* Al2CS (I-42d, no. 122), arsenic-on-sulfur substitution (As_{S}), sublattice concentration 1/10: DD-RSH-CAM theoretical maximum bandgap in the neighbourhood of the Fermi energy 1.404 eV, theoretical HOMO-LUMO energy gap ΔE_HL 0.850 eV, total spin magnetic moment of the cell 1 Bohr magnetons, highest spin moment of any atom 0.308 Bohr magnetons
* HgCd3Te4 (Amm2, no. 38), selenium-on-tellurium substitution (Se_{Te}) (next to 4 Cd), sublattice concentration 1/16: DD-RSH-CAM theoretical maximum bandgap in the neighbourhood of the Fermi energy 1.135 eV, theoretical HOMO-LUMO energy gap ΔE_HL 1.135 eV [observed: Cd0.75Hg0.25Te (alloy, F-43m): optical gap = 1.15 eV (film, electrodeposited as x = 0.72, annealed at 300 C with Hg loss, optical absorption)]
* chalcopyrite InCuTe2, nickel-on-copper substitution (Ni_{Cu}), sublattice concentration 1/10: revPBE0 theoretical maximum bandgap in the neighbourhood of the Fermi energy 1.684 eV, theoretical HOMO-LUMO energy gap ΔE_HL 1.684 eV, total spin magnetic moment of the cell 1 Bohr magnetons, highest spin moment of any atom 0.962 Bohr magnetons [observed: undoped InCuTe2 (I-42d): band gap = 1.06 eV]
* zinc-blende SiSn: HSE06 theoretical maximum bandgap in the neighbourhood of the Fermi energy 1.085 eV, theoretical HOMO-LUMO energy gap ΔE_HL 1.085 eV
* SnIrSe (P2_1/c, no. 14), arsenic-on-tin substitution (As_{Sn}), sublattice concentration 1/12: HSE06 theoretical maximum bandgap in the neighbourhood of the Fermi energy 0.506 eV, theoretical HOMO-LUMO energy gap ΔE_HL 0.000 eV
* t-HfO2, cobalt-on-hafnium substitution (Co_{Hf}), 6.25% Co substitution: HSE06 theoretical maximum bandgap in the neighbourhood of the Fermi energy 2.493 eV, theoretical HOMO-LUMO energy gap ΔE_HL 2.493 eV, total spin magnetic moment of the cell 5 Bohr magnetons, highest spin moment of any atom 3.283 Bohr magnetons [observed: undoped HfO2 (phase not stated): band gap = 5.68 eV]
* NbBr2I2 (Immm), Se substituting for Br, 1 in 12: r2SCAN+D3(BJ)-ATM theoretical maximum bandgap in the neighbourhood of the Fermi energy 0.884 eV, theoretical HOMO-LUMO energy gap ΔE_HL 0.884 eV
* In3Al2Sb5 (Cm), neutral Al-on-In antisite (site 1 of 2), 30-atom cell: evGW0@PBEsol theoretical maximum bandgap in the neighbourhood of the Fermi energy 0.916 eV, theoretical HOMO-LUMO energy gap ΔE_HL 0.916 eV
* GaIn2Ag3Se6 (C2, no. 5), neutral selenium vacancy defect (Vac_{Se}) (site 4 of 6), 24-atom supercell: r2SCAN theoretical maximum bandgap in the neighbourhood of the Fermi energy 1.061 eV, theoretical HOMO-LUMO energy gap ΔE_HL 1.061 eV
* AgIn2Te3I (P1), neutral Te-on-I antisite, 28-atom cell: HSE06 theoretical maximum bandgap in the neighbourhood of the Fermi energy 0.847 eV, theoretical HOMO-LUMO energy gap ΔE_HL 0.288 eV, total spin magnetic moment of the cell 1 Bohr magnetons, highest spin moment of any atom 0.374 Bohr magnetons
* LiSO3F (C2/m, no. 12), nickel-on-lithium substitution (Ni_{Li}), sublattice concentration 1/8: rVV10 (remark: doubtful) theoretical maximum bandgap in the neighbourhood of the Fermi energy 0.704 eV
* As2Se5 (Fdd2, no. 43), phosphorus-on-selenium substitution (P_{Se}) (next to 1 As and 1 Se), sublattice concentration 1/20: PBEsol (remark: doubtful) theoretical maximum bandgap in the neighbourhood of the Fermi energy 0.654 eV
* theta-Al2O3: r2SCAN+rVV10 theoretical maximum bandgap in the neighbourhood of the Fermi energy 5.543 eV, theoretical HOMO-LUMO energy gap ΔE_HL 5.543 eV [observed: band gap = 7.4 eV (θ)]
* PbHgZn2Te4 (Pmm2), neutral Hg-on-Pb antisite, 32-atom cell: HISS theoretical maximum bandgap in the neighbourhood of the Fermi energy 1.343 eV, theoretical HOMO-LUMO energy gap ΔE_HL 1.343 eV
* Sn2Hg2Cu4Te7I (P1, no. 1), intermediate pair: HSE06 theoretical maximum bandgap in the neighbourhood of the Fermi energy 0.387 eV, theoretical HOMO-LUMO energy gap ΔE_HL 0.387 eV
* beta-TeO3: HSE06 theoretical maximum bandgap in the neighbourhood of the Fermi energy 3.014 eV, theoretical HOMO-LUMO energy gap ΔE_HL 3.014 eV [observed: band gap = 3.25 eV (VF3-type rhombohedral (phase I, beta-TeO3), powder)]
* Al3In5P8 (Cm, no. 8): HSE06 theoretical maximum bandgap in the neighbourhood of the Fermi energy 2.137 eV, theoretical HOMO-LUMO energy gap ΔE_HL 2.137 eV
* LiNaPo (P4/nmm, no. 129): HISS theoretical maximum bandgap in the neighbourhood of the Fermi energy 2.272 eV, theoretical HOMO-LUMO energy gap ΔE_HL 2.272 eV
* Zn3CdS2Se2 (P-4m2, no. 115), nitrogen-on-sulfur substitution (N_{S}), sublattice concentration 1/8: r2SCAN theoretical maximum bandgap in the neighbourhood of the Fermi energy 1.640 eV, theoretical HOMO-LUMO energy gap ΔE_HL 0.000 eV
* TaCrSr2O6 (I4/m, no. 87): HSEsol (remark: not the ground state) theoretical maximum bandgap in the neighbourhood of the Fermi energy 3.591 eV, theoretical HOMO-LUMO energy gap ΔE_HL 3.591 eV, highest spin moment of any atom 2.555 Bohr magnetons
* 2H-MoTe2 (P63/mmc), Sc substituting for Mo, 1 in 8: TPSSh (remark: doubtful) theoretical maximum bandgap in the neighbourhood of the Fermi energy 0.477 eV, theoretical HOMO-LUMO energy gap ΔE_HL 0.000 eV [observed: undoped MoTe2 (P63/mmc): band gap = 1.0 eV (indirect, bulk)]
* MgCa2O3 (P-3m1, no. 164), sulfur-on-oxygen substitution (S_{O}) (next to 3 Ca and 3 Mg), sublattice concentration 1/12: HSE06 theoretical maximum bandgap in the neighbourhood of the Fermi energy 5.229 eV, theoretical HOMO-LUMO energy gap ΔE_HL 5.229 eV
* SnTeS4, neutral tin vacancy defect (Vac_{Sn}) in a sheet, 36-atom supercell: HSE06 theoretical maximum bandgap in the neighbourhood of the Fermi energy 0.819 eV
* Te4O9 (R-3, no. 148), lithium-on-tellurium substitution (Li_{Te}) (6-fold site), sublattice concentration 1/8: HSE06 theoretical maximum bandgap in the neighbourhood of the Fermi energy 2.560 eV, theoretical HOMO-LUMO energy gap ΔE_HL 0.260 eV, total spin magnetic moment of the cell 0.999 Bohr magnetons, highest spin moment of any atom 0.071 Bohr magnetons
* Cd3Hg3S5Te (P3m1), neutral Hg vacancy (site 3 of 3), 36-atom cell: HSE06 theoretical maximum bandgap in the neighbourhood of the Fermi energy 0.529 eV, theoretical HOMO-LUMO energy gap ΔE_HL 0.000 eV
* Pb6S5Se (P-3m1, no. 164): DD-PBE0 theoretical maximum bandgap in the neighbourhood of the Fermi energy 0.698 eV, theoretical HOMO-LUMO energy gap ΔE_HL 0.698 eV
* HfSn2S2Se4, sheet: PBEsol theoretical maximum bandgap in the neighbourhood of the Fermi energy 0.260 eV, theoretical HOMO-LUMO energy gap ΔE_HL 0.260 eV
* K3Ag3Sb2 (R-3m): MS1 theoretical maximum bandgap in the neighbourhood of the Fermi energy 1.419 eV, theoretical HOMO-LUMO energy gap ΔE_HL 1.419 eV
* MgBa2P2 (Cmc2_1, no. 36): DD-r2SCANH theoretical maximum bandgap in the neighbourhood of the Fermi energy 1.839 eV, theoretical HOMO-LUMO energy gap ΔE_HL 1.839 eV
* BiSc2LiO6 (R3, no. 146), antimony-on-bismuth substitution (Sb_{Bi}), 25% Sb substitution: HISS theoretical maximum bandgap in the neighbourhood of the Fermi energy 4.902 eV, theoretical HOMO-LUMO energy gap ΔE_HL 4.902 eV
* ZrHf3S7Se (Pm, no. 6), vanadium-on-hafnium substitution (site 2 of 3), sublattice concentration 1/6: r2SCANh (remark: doubtful: the moment doesn't fit the electron count, so bands are partly filled on this k-mesh) theoretical maximum bandgap in the neighbourhood of the Fermi energy 0.310 eV, theoretical HOMO-LUMO energy gap ΔE_HL 0.000 eV, total spin magnetic moment of the cell 1.25 Bohr magnetons, highest spin moment of any atom 1.392 Bohr magnetons
* Ge2Bi2Te5 (P1, no. 1), neutral bismuth-on-tellurium antisite (Bi_{Te}) (site 5 of 10), 36-atom supercell: HSE06 theoretical maximum bandgap in the neighbourhood of the Fermi energy 0.321 eV, theoretical HOMO-LUMO energy gap ΔE_HL 0.000 eV